DFT results

At the GGA-PBEsol level, PdNi5 in P2/m shows an a-axis length of 4.326 angstrom, a lattice constant b of 2.539 angstrom, a c of 6.107 angstrom, a density of 9.898 g/cm³, an average nearest-neighbour interatomic distance of 2.452 angstrom and a conventional unit cell angle β of 90.68 deg.
At the GGA-PBEsol level, CuGaPCl in I212121 shows an a-axis length of 5.511 angstrom, a lattice constant b of 5.638 angstrom and a c of 10.40 angstrom.
According to GGA-PBEsol, Nb_Mo in WMoC2 in Pmm2 (with 25% niobium) has an a-axis length of 2.824 angstrom, a lattice constant b of 2.908 angstrom, a c of 5.045 angstrom, an average distance from the dopant site to its 6 nearest neighbors of 2.225 angstrom and a lattice volume change on a per-atom basis of 1.334 %.
According to PBE+D3(BJ), BiSbSeTe2 in R3m has an a-axis length of 4.239 angstrom, a c of 29.40 angstrom, a density of 7.242 g/cm³, an average nearest-neighbour interatomic distance of 3.013 angstrom and an average spacing between neighboring layers of 9.799 angstrom.
According to GGA-PBEsol, Al2TaNbN4O2 in P1 has an a-axis length of 5.408 angstrom, a lattice constant b of 5.798 angstrom and a c of 5.806 angstrom.
According to GGA-PBEsol, Co_Mn in MgMn2O4 in Fddd (1-in-8 replacement) has an a-axis length of 7.948 angstrom, a lattice constant b of 8.127 angstrom, a c of 9.118 angstrom, an average distance from the dopant site to its 4 nearest neighbors of 1.901 angstrom and a lattice volume change on a per-atom basis of -1.929 %.
According to r²SCAN, tetragonal TlInSe2 in I4/mcm has an a-axis length of 8.179 angstrom and a c of 6.906 angstrom. When TlInSe2 (I4/mcm) is measured, a = 8.064, c = 6.833 Å (diffraction).
At the r²SCAN level, O_N (next to 1 Hf and 5 Ti) in HfTi3N4 in Cmmm (with 6.25% oxygen) shows an a-axis length of 6.107 angstrom, a lattice constant b of 8.638 angstrom, a c of 3.067 angstrom, an average distance from the dopant site to its 6 nearest neighbors of 2.258 angstrom and a lattice volume change on a per-atom basis of 0.276 %.
At the GGA-PBEsol level, RuAl2 in Fddd shows an a-axis length of 4.702 angstrom, a lattice constant b of 7.976 angstrom and a c of 8.772 angstrom. In experiments on it, a = 4.715 Å (on the paper's own axes).
According to LDA, SiO2 in P3121 has an a-axis length of 4.877 angstrom and a c of 5.382 angstrom. Experiment gives it a = 4.91, c = 5.371 Å (α-quartz, natural mineral, XRD Rietveld).
According to GGA-PBEsol, GeSn3Si2N8 in Pm has an a-axis length of 8.286 angstrom, a lattice constant b of 3.180 angstrom, a c of 8.369 angstrom, a density of 5.166 g/cm³, an average nearest-neighbour interatomic distance of 1.838 angstrom and a conventional unit cell angle β of 119.5 deg.
According to GGA-PBE, Tl_Cd in CdAl2O4 in I4_1/amd (1-in-4 replacement) has an a-axis length of 6.033 angstrom, a c of 8.531 angstrom, an average distance from the dopant site to its 4 nearest neighbors of 2.207 angstrom and a lattice volume change on a per-atom basis of 1.960 %.
According to GGA-PBEsol, Zn substituting for Sn (12-fold site) in La3Co4Sn13 in Pm-3n (1 in 26) has an a-axis length of 9.526 angstrom, an average distance from the dopant site to its 12 nearest neighbors of 3.217 angstrom and a lattice volume change on a per-atom basis of -0.701 %.
At the GGA-PBE level, a 2D slab of NbSe2 shows an a-axis length of 3.474 angstrom and a thickness t measured between outermost atomic centres of 3.357 angstrom.
According to GGA-PBE, ScYN2 in P3m1 has an a-axis length of 3.337 angstrom and a c of 16.33 angstrom.
According to GGA-PBEsol, GaAl4As5 in Cm has an a-axis length of 6.961 angstrom, a lattice constant b of 20.10 angstrom and a c of 4.020 angstrom.
At the r²SCAN level, TiTaNb2C4 in P4mm shows an a-axis length of 3.147 angstrom, a c of 8.859 angstrom, a density of 8.757 g/cm³, an average nearest-neighbour interatomic distance of 2.180 angstrom and a shortest interatomic distance d_min of 2.147 angstrom.
According to GGA-PBEsol, Cu_Co (next to 3 Co, 4 Fe and 5 Ni) in Fe3Co4Ni5 in Pm (1-in-8 replacement) has an a-axis length of 4.913 angstrom, a lattice constant b of 3.521 angstrom, a c of 7.746 angstrom, an average distance from the dopant site to its 12 nearest neighbors of 2.478 angstrom and a lattice volume change on a per-atom basis of 0.410 %.
At the GGA-PBE level, hcp Au shows an a-axis length of 2.921 angstrom, a c of 4.873 angstrom, a density of 18.16 g/cm³, an average nearest-neighbour interatomic distance of 2.921 angstrom and a shortest interatomic distance d_min of 2.921 angstrom. As measured, it has a = 2.9, c = 4.88 Å (diffraction). As measured, Au (native gold, Fm-3m) has a density of 19 g/cm³.
According to GGA-PBEsol, InGaZnO4 in R3m has an a-axis length of 3.313 angstrom and a c of 25.75 angstrom.
According to r²SCAN, Ca3CdO4 in Cmmm has an a-axis length of 6.737 angstrom, a lattice constant b of 9.565 angstrom and a c of 3.394 angstrom.
According to GGA-PBEsol, MgZnO2 in P3m1 has an a-axis length of 3.227 angstrom and a c of 15.76 angstrom.
At the r²SCAN level, Pd_Sn (site 2 of 3) in HfSn3O8 in Pmmm (1-in-6 replacement) shows an a-axis length of 3.198 angstrom, a lattice constant b of 6.704 angstrom, a c of 6.738 angstrom, an average distance from the dopant site to its 6 nearest neighbors of 2.021 angstrom and a lattice volume change on a per-atom basis of -1.520 %.
According to GGA-PBE, ZnGeN2 in R3m has an a-axis length of 3.221 angstrom, a c of 15.96 angstrom, a density of 5.768 g/cm³, an average nearest-neighbour interatomic distance of 1.891 angstrom and a shortest interatomic distance d_min of 1.795 angstrom.
According to r2SCAN+rVV10, WMo3Se2Te6 in P3m1 has an a-axis length of 3.479 angstrom and a c of 27.85 angstrom.
At the PBE+D3(BJ) level, As_Te (site 3 of 6) in Bi3SbTe6 in Cm (1-in-18 replacement) shows an a-axis length of 7.506 angstrom, a lattice constant b of 4.317 angstrom, a c of 20.24 angstrom, an average distance from the dopant site to its 3 nearest neighbors of 2.847 angstrom and a lattice volume change on a per-atom basis of -1.826 %.
At the GGA-PBEsol level, GaAl in Cm shows an a-axis length of 9.766 angstrom, a lattice constant b of 2.925 angstrom, a c of 7.809 angstrom, a density of 4.738 g/cm³, an average nearest-neighbour interatomic distance of 2.835 angstrom and a conventional unit cell angle β of 114.3 deg.
At the GGA-PBEsol level, P_Si (site 4 of 5) in Ge3Si5 in Pm (1-in-20 replacement) shows an a-axis length of 6.745 angstrom, a lattice constant b of 3.904 angstrom, a c of 6.732 angstrom, an average distance from the dopant site to its 4 nearest neighbors of 2.364 angstrom and a lattice volume change on a per-atom basis of -0.671 %.
At the GGA-PBEsol level, HfVO4 in P2_1/c shows an a-axis length of 5.527 angstrom, a lattice constant b of 4.702 angstrom, a c of 5.545 angstrom, a density of 7.368 g/cm³, an average nearest-neighbour interatomic distance of 1.936 angstrom and a conventional unit cell angle β of 113.4 deg.
According to GGA-PBEsol, TiSe in P63/mmc has an a-axis length of 3.357 angstrom, a c of 6.756 angstrom, a density of 6.390 g/cm³, an average nearest-neighbour interatomic distance of 2.571 angstrom and a shortest interatomic distance d_min of 2.571 angstrom. In the lab, it shows a = 3.56, c = 6.22 Å (NiAs type (B8)).
According to GGA-PBE, Al substituting for Sn in VCo2Sn in Fm-3m (1 in 8) has an a-axis length of 5.991 angstrom, an average distance from the dopant site to its 8 nearest neighbors of 2.493 angstrom and a lattice volume change on a per-atom basis of -1.457 %.
According to r²SCAN, Ge_As (next to 1 Al and 3 Ga) in Ga3AlSb2As2 in Pmm2 (with 12.5% germanium) has an a-axis length of 4.186 angstrom, a lattice constant b of 8.311 angstrom, a c of 11.89 angstrom, an average distance from the dopant site to its 4 nearest neighbors of 2.451 angstrom and a lattice volume change on a per-atom basis of 0.088 %.